compound & symmetry & method & bulk modulus B [GPa] & expt. \\
\hline
MoP & Pnma & DFT-r2SCAN & 202 & MoP (WC-type hexagonal, P-6m2): bulk modulus = 213 GPa (powder, 300 K, high-pressure synchrotron XRD) \\